We ran HSE06 hybrid DFT on Pt2S2Te4Zr in P3m1, No. 156 (under 1 GPa pressure) and found that its computed band gap is 0.00 eV. When cubic CaO3Sn is calculated with PBEsol+D3, the computed band gap is 1.53 eV. In the lab, CaO3Sn (orthorhombic perovskite) shows a band gap of 4.4 eV. We ran r2SCAN meta-GGA on Al4SrY in F-43m, No. 216 (biaxially strained by +0.5% in the (110) plane) and found that its computed band gap is 0.00 eV. We ran HSE06 hybrid DFT on Ni2PdO4 in Cmmm (remark: not the ground state) and found that its computed band gap is 2.47 eV. When As4S5 in P21, No. 4 (at the lattice parameters of P4S5) is calculated with r2SCAN+D3(BJ)-ATM, the computed band gap is 1.84 eV. When Ba2PdRh in R3m, No. 160 (+2.25% strain along [1-100], no Poisson relaxation) is calculated with r2SCAN+rVV10, the computed band gap is 0.00 eV. We ran HSE06 hybrid DFT on CrMo2N2Ta in P4mm, No. 99 (remark: doubtful) and found that its computed band gap is 0.00 eV. We ran HSE06 hybrid DFT on Al5Mn in Amm2, No. 38 and found that its computed band gap is 0.00 eV. When CdS in R3m, No. 160 (biaxially strained by +2.25% in the (0001) plane) is calculated with vdW-DF3-opt1, the computed band gap is 0.83 eV. When unstrained CdS (P63mc) is measured, the band gap is 2.5 eV. When Ge2InO7Sc in C2, No. 5 (at the lattice parameters of YScGe2O7) is calculated with rVV10, the computed band gap is 2.64 eV. We ran HSE12s on Mn3Nb2Sc in P4/mmm, No. 123 and found that its computed band gap is 0.00 eV. We ran r2SCAN meta-GGA on KAgZn3O4 in Cm and found that its computed band gap is 0.75 eV. We ran HSE12 on Ag2In2S3Se in C2, No. 5 (biaxially strained by +0.5% in the (001) plane) and found that its computed band gap is 1.73 eV. When GeS in P3m1, No. 156 (biaxially strained by -1% in the (0001) plane) is calculated with r2SCAN+rVV10, the computed band gap is 0.74 eV. Experiment gives unstrained GeS (orthorhombic, Pnma) a band gap of 1.8 eV. We ran HSE03+SOC on BaCu2Rh in R-3m, No. 166 and found that its computed band gap is 0.00 eV. When half-Heusler PdSnTi is calculated with DFT-LDA, the computed band gap is 0.53 eV.